* V4CaO7 [No. 15]: PBE+U lattice constant a 14.28 angstrom, cell parameter along the b axis 9.750 angstrom, lattice parameter c 5.618 angstrom, cell angle beta (conventional cell) 110.6 degrees
* Hg4S3Se [R-3m], at 1.5 GPa: DFT (PBE) lattice constant a 3.947 angstrom, lattice parameter c 38.89 angstrom, crystal density 9.278 g cm⁻³, mean distance to the closest neighbouring atom 2.782 angstrom, average Hg-site bond length (6 nearest neighbors) 2.797 angstrom
* CrMoGe2S2 [No. 10], +3% biaxial strain in the (001) plane: DFT (PBEsol) lattice constant a 6.225 angstrom, cell parameter along the b axis 2.904 angstrom, lattice parameter c 5.884 angstrom, crystal density 5.644 g cm⁻³, mean distance to the closest neighbouring atom 2.371 angstrom, shortest S–X distance (X in the first shell) 2.235 angstrom
* LiSbO2 [No. 51], +1% biaxial strain in the (001) plane: DFT (PBE) lattice constant a 4.256 angstrom, cell parameter along the b axis 4.340 angstrom, lattice parameter c 6.218 angstrom, crystal density 4.646 g cm⁻³, mean distance to the closest neighbouring atom 2.035 angstrom, shortest Sb–X distance (X in the first shell) 2.132 angstrom
* ordered Si1.5Ge0.5C [No. 8], at 3 GPa: DFT (PBEsol) lattice constant a 16.91 angstrom, cell parameter along the b axis 2.891 angstrom, lattice parameter c 6.658 angstrom, crystal density 3.918 g cm⁻³, mean distance to the closest neighbouring atom 1.899 angstrom, shortest Si–X distance (X in the first shell) 1.830 angstrom
* ordered Ga0.5Al0.5Sb0.75P0.25 [No. 156], -1.5% biaxial strain in the (0001) plane: DFT (PBEsol) lattice constant a 4.143 angstrom, lattice parameter c 13.98 angstrom, crystal density 4.714 g cm⁻³, mean distance to the closest neighbouring atom 2.522 angstrom, shortest Al–X distance (X in the first shell) 2.479 angstrom, maximum distance from Al to its first-shell neighbors 2.676 angstrom
* Sc2La3N5 [No. 12], at 1.5 GPa: DFT (PBEsol) lattice constant a 11.75 angstrom, cell parameter along the b axis 3.454 angstrom, lattice parameter c 8.566 angstrom, crystal density 6.330 g cm⁻³, mean distance to the closest neighbouring atom 2.334 angstrom, shortest Sc–X distance (X in the first shell) 2.213 angstrom
* FeCrSb8 [No. 15]: DFT (PBE) lattice constant a 6.322 angstrom, cell parameter along the b axis 12.68 angstrom, lattice parameter c 13.52 angstrom, cell angle beta (conventional cell) 93.50 degrees
* ordered In0.5Al1.5O3 [No. 6]: DFT (r2SCAN) lattice constant a 5.597 angstrom, cell parameter along the b axis 2.981 angstrom, lattice parameter c 6.632 angstrom, crystal density 4.502 g cm⁻³, mean distance to the closest neighbouring atom 1.830 angstrom, cell angle beta (conventional cell) 103.4 degrees
* V4Tl3O8 [Pmmn]: PBE+U lattice constant a 3.126 angstrom, cell parameter along the b axis 14.16 angstrom, lattice parameter c 10.14 angstrom
* WMn3P2As2 [No. 6], +1.2% biaxial strain in the (001) plane: DFT (PBEsol) lattice constant a 5.579 angstrom, cell parameter along the b axis 3.275 angstrom, lattice parameter c 5.949 angstrom, crystal density 8.562 g cm⁻³, mean distance to the closest neighbouring atom 2.345 angstrom, shortest As–X distance (X in the first shell) 2.332 angstrom
* Bi [Im-3m]: DFT (PBE) lattice constant a 3.981 angstrom, crystal density 11.00 g cm⁻³, mean distance to the closest neighbouring atom 3.447 angstrom; vs measured: Bi (rhombohedral, R-3m): density 9.8 g/cm³ (298 K)
* ordered In0.25Ga0.25Al0.5P [No. 160]: DFT (PBEsol) lattice constant a 3.932 angstrom, lattice parameter c 77.21 angstrom, crystal density 3.493 g cm⁻³, mean distance to the closest neighbouring atom 2.379 angstrom, shortest Al–X distance (X in the first shell) 2.352 angstrom, maximum distance from Al to its first-shell neighbors 2.391 angstrom
* MoNbO4 [No. 12], -2.4% biaxial strain in the (010) plane: DFT (r2SCAN) lattice constant a 9.097 angstrom, cell parameter along the b axis 4.018 angstrom, lattice parameter c 7.817 angstrom, crystal density 6.407 g cm⁻³, mean distance to the closest neighbouring atom 1.954 angstrom, shortest Nb–X distance (X in the first shell) 1.902 angstrom
* TiSi2C3 [No. 156], at 5 GPa: DFT (PBEsol) lattice constant a 2.786 angstrom, lattice parameter c 9.290 angstrom, crystal density 3.726 g cm⁻³, mean distance to the closest neighbouring atom 1.831 angstrom, shortest C–X distance (X in the first shell) 1.542 angstrom, maximum distance from C to its first-shell neighbors 1.678 angstrom
* ordered Zn0.5Cd0.5Se0.5Te0.5 [No. 25]: DFT (PBEsol) lattice constant a 4.269 angstrom, cell parameter along the b axis 4.285 angstrom, lattice parameter c 18.25 angstrom, crystal density 5.734 g cm⁻³, mean distance to the closest neighbouring atom 2.585 angstrom, shortest Se–X distance (X in the first shell) 2.495 angstrom
* CoFeB2 [No. 119]: DFT (PBE) lattice constant a 2.940 angstrom, lattice parameter c 14.71 angstrom, crystal density 7.127 g cm⁻³, mean distance to the closest neighbouring atom 1.956 angstrom
* HgCd2S2Se [No. 156], -0.8% biaxial strain in the (0001) plane: DFT (PBE) lattice constant a 4.243 angstrom, lattice parameter c 21.07 angstrom, crystal density 5.747 g cm⁻³, mean distance to the closest neighbouring atom 2.599 angstrom, shortest Cd–X distance (X in the first shell) 2.571 angstrom, maximum distance from Cd to its first-shell neighbors 2.687 angstrom
* ordered Hf0.5Zr0.5Cl4 [No. 2]: PBE+D3(BJ) lattice constant a 6.317 angstrom, cell parameter along the b axis 7.397 angstrom, lattice parameter c 11.97 angstrom, crystal density 3.351 g cm⁻³, mean distance to the closest neighbouring atom 2.386 angstrom, shortest Cl–X distance (X in the first shell) 2.309 angstrom
* tetragonal TiPbO3, at 4 GPa: DFT (r2SCAN) lattice constant a 3.891 angstrom, lattice parameter c 4.047 angstrom, crystal density 8.215 g cm⁻³, mean distance to the closest neighbouring atom 2.013 angstrom, shortest O–X distance (X in the first shell) 1.800 angstrom, maximum distance from O to its first-shell neighbors 1.964 angstrom; vs measured: TiPbO3 (P4mm) at ambient pressure: density 7.9 g/cm³ (single crystal); TiPbO3 (tetragonal perovskite, P4mm) at ambient pressure: a = 3.896, c = 4.144 Å (298 K)
* In2Ga3YN6 [P3m1], -0.75% biaxial strain in the (0001) plane: DFT (PBEsol) lattice constant a 3.368 angstrom, lattice parameter c 16.66 angstrom, crystal density 6.206 g cm⁻³, mean distance to the closest neighbouring atom 1.999 angstrom, shortest Y–X distance (X in the first shell) 2.142 angstrom, maximum distance from Y to its first-shell neighbors 2.288 angstrom
* Cr2MnO4 [No. 216]: DFT (PBEsol) lattice constant a 8.360 angstrom, crystal density 5.068 g cm⁻³, mean distance to the closest neighbouring atom 1.987 angstrom, shortest O–X distance (X in the first shell) 1.984 angstrom, maximum distance from O to its first-shell neighbors 2.003 angstrom; vs measured: Cr2MnO4 (phase not stated): density 4.97 g/cm³ (293 K, cubic)
* SnGaInO5 [No. 10]: DFT (PBE) lattice constant a 11.06 angstrom, cell parameter along the b axis 3.259 angstrom, lattice parameter c 12.03 angstrom, crystal density 5.947 g cm⁻³, mean distance to the closest neighbouring atom 1.977 angstrom, cell angle beta (conventional cell) 99.27 degrees
* calcite-type ScBO3, +3.6% biaxial strain in the (0001) plane: DFT (PBE) lattice constant a 4.963 angstrom, lattice parameter c 14.91 angstrom, crystal density 3.250 g cm⁻³, mean distance to the closest neighbouring atom 1.557 angstrom, shortest B–X distance (X in the first shell) 1.401 angstrom, maximum distance from B to its first-shell neighbors 1.401 angstrom; vs measured: unstrained ScBO3 (G0_1 type, R-3c): a = 4.76, c = 15.3 Å; unstrained ScBO3 (calcite type, R-3c): density 3.45 g/cm³
* ordered Sc0.75In0.25N [No. 166]: DFT (PBEsol) lattice constant a 3.207 angstrom, lattice parameter c 31.10 angstrom, crystal density 5.499 g cm⁻³, mean distance to the closest neighbouring atom 2.246 angstrom
* Li6F5Br [No. 10], at 4 GPa: DFT (PBE) lattice constant a 5.821 angstrom, cell parameter along the b axis 3.006 angstrom, lattice parameter c 7.119 angstrom, crystal density 2.898 g cm⁻³, mean distance to the closest neighbouring atom 1.989 angstrom, shortest Li–X distance (X in the first shell) 1.848 angstrom
* TaHfN2 [No. 164]: DFT (PBEsol) lattice constant a 2.980 angstrom, lattice parameter c 5.801 angstrom, crystal density 14.42 g cm⁻³, mean distance to the closest neighbouring atom 2.237 angstrom
* GaInO3 [No. 8], +1.5% biaxial strain in the (100) plane: DFT (PBE) lattice constant a 12.27 angstrom, cell parameter along the b axis 3.274 angstrom, lattice parameter c 6.544 angstrom, crystal density 6.126 g cm⁻³, mean distance to the closest neighbouring atom 1.983 angstrom, shortest Ga–X distance (X in the first shell) 1.904 angstrom
* ε-ZrH2 [I4/mmm], at 12 GPa: DFT (PBEsol) lattice constant a 3.465 angstrom, lattice parameter c 4.135 angstrom, crystal density 6.237 g cm⁻³, mean distance to the closest neighbouring atom 2.017 angstrom, shortest Zr–X distance (X in the first shell) 2.017 angstrom, maximum distance from Zr to its first-shell neighbors 2.017 angstrom; vs measured: ZrH2 (I4/mmm) at ambient pressure: a = 3.527, c = 4.46 Å (diffraction); ZrH2 (fct, I4/mmm) at ambient pressure: density 5.61 g/cm³
* NiAgKO2 [No. 66]: PBE+U lattice constant a 9.258 angstrom, cell parameter along the b axis 10.06 angstrom, lattice parameter c 6.865 angstrom
* SnSi2 [P3m1]: DFT (PBE) lattice constant a 4.099 angstrom, lattice parameter c 20.65 angstrom, crystal density 3.866 g cm⁻³, mean distance to the closest neighbouring atom 2.476 angstrom, shortest Si–X distance (X in the first shell) 2.379 angstrom, maximum distance from Si to its first-shell neighbors 2.634 angstrom
* ZnLi [No. 166], at 1.5 GPa: DFT (PBEsol) lattice constant a 2.670 angstrom, lattice parameter c 13.47 angstrom, crystal density 4.330 g cm⁻³, mean distance to the closest neighbouring atom 2.670 angstrom, shortest Zn–X distance (X in the first shell) 2.670 angstrom, maximum distance from Zn to its first-shell neighbors 2.724 angstrom